Q: What does r2SCAN+D3(BJ) give for ZrNCl (space group R3̄m) (-4.5% biaxial strain in the (0001) plane)?
A: The harmonic mean of the directional hole effective masses is 0.779 m_e, the total energy per atom referenced to zero strain is 62.45 meV/atom and the average in-plane stress (tensile positive) is -13.71 GPa.

Q: What does PBE+D4 give for Cd₃ZnTe₂Se₂ (space group Pm) (-1.5% biaxial strain in the (001) plane)?
A: The harmonic mean of the directional hole effective masses is 0.162 m_e.

Task: estimate the PET-OMat-S (machine-learned potential) result for InGaAlSb₃ (space group Imm2) (+2% biaxial strain in the (100) plane, other dimensions held).
Answer: wavenumber of the lowest-lying optical phonon at the Brillouin zone centre (negative if imaginary) 45.18 1/cm

Q: What does DFT (LDA) give for Al₃AsSb₂ (space group P3m1) (+1.5% biaxial strain in the (11-20) plane)?
A: The wavenumber of the lowest-lying optical phonon at the Brillouin zone centre (negative if imaginary) is 49.39 1/cm.

Q: What does PBE+SOC give for In₂GaAs₃ (space group P3m1) (+1.5% biaxial strain in the (0001) plane) (remark: doubtful: the gap is so narrow that the bands may be crossed or inverted)?
A: The calculated minimum vertical band gap is 0.025 eV.

Q: What does DFT-PBEsol give for MnGeO₃ ilmenite (at 15 GPa)?
A: The largest local spin magnetic moment μ_spin is 4.331 μB.
Measurements on MnGeO3 (R-3) at ambient pressure find an ordered moment of 4.6 μB (for Mn, 4.2 K, time-of-flight neutron powder diffraction).

Q: What does DFT-PBE give for MoSi (space group P2₁3)?
A: The V/N is 14.6 A^3/atom.

Task: estimate the DFT-PBEsol result for tetragonal perovskite SrRuO₃ (space group I4/mcm) (-0.5% biaxial strain in the (001) plane).
Answer: εzz (z normal to the (001) plane) 0.421 %

Q: What does LAK give for CaAl₂HfO₆ (space group P4/mmm)?
A: The CBM effective mass is 0.63 m_e.

Task: estimate the DFT-PBE result for Ni₈SiGe₃ (space group P6̄m2) (at 12 GPa).
Answer: calculated electronic band gap 0.00 eV

Q: What does DFT-PBE give for B32 LiGa (remark: doubtful)?
A: The density of states within about 0.2 eV of the Fermi energy is 0.156 states/eV per atom.

Q: What does LAK give for GeBr₄ (space group P4̄3m) (+3% biaxial strain in the (001) plane) (remark: doubtful)?
A: The harmonic mean of the directional hole effective masses is 2.432 m_e.

Q: What does HSE06@PBE give for Cs₃RbLi₂In₂Br₁₂ (space group R3m) (on the lattice of Cs3RbLi2In2Cl12)?
A: The calculated minimum vertical band gap is 3.509 eV.

Task: estimate the DFT-PBE result for In₂Al₃N₅ (space group R3̄m).
Answer: V/N 10.3 A^3/atom

Q: What does DFT-PBEsol give for FeVO₄ (space group Cmcm)?
A: The V/N is 11.7 A^3/atom.
Experiment gives it a volume of 11.86 Å³/atom (diffraction).

Q: What does WC give for SrEuTi2O6 (space group Fm-3m) (at 12 GPa)?
A: The DOS(EF) is 0.342 states/eV per atom, the spin polarization near the Fermi level is 62.35 % and the largest local spin magnetic moment μ_spin is 6.554 μB.

Q: What does DFT-PBE give for a free-standing 2D crystal of SnMgO₂ (on the lattice of SnCdO2) (remark: doubtful)?
A: The E_vac − E_VBM is 4.20 eV.

Task: estimate the DFT-PBE result for BaB₂ZrO₆ (space group R3̄).
Answer: calculated electronic band gap 4.39 eV

Task: estimate the DFT-PBE result for MnAu₂ (space group I4/mmm).
Answer: heat of formation -0.12 eV/atom

Q: What does WC give for Li₂CrSe₂ (space group P4̄m2)?
A: The density of states within about 0.2 eV of the Fermi energy is 0.411 states/eV per atom, the spin polarization near the Fermi level is 100 % and the largest local spin magnetic moment μ_spin is 3.364 μB.

Task: estimate the DFT-PBE result for γ′-Pt₃Al (+3% uniaxial strain along [110]).
Answer: density of states within about 0.2 eV of the Fermi energy 0.713 states/eV per atom, Fermi velocity averaged over the Fermi surface 3.710 10⁵ m/s, total energy per atom referenced to zero strain 8.867 meV/atom and σ (uniaxial, tension positive) 5.742 GPa

Task: estimate the DFT-PBEsol result for HfSnO₄ (space group P2₁/m) (on the lattice of HfTiO4) (remark: doubtful).
Answer: harmonic mean of the directional hole effective masses 1.847 m_e

Task: estimate the PBE+D3(BJ) result for Sb₄SeTe₅ (space group R3̄m) (-1.5% biaxial strain in the (001) plane).
Answer: V/N 30.1 A^3/atom

Task: estimate the MACE-MPA-0 (machine-learned potential) result for Ni₂Co₃Al₃ (space group P4mm).
Answer: c11 158.5 GPa, c12 170.5 GPa, c13 146.5 GPa, c33 209.3 GPa and c44 113.0 GPa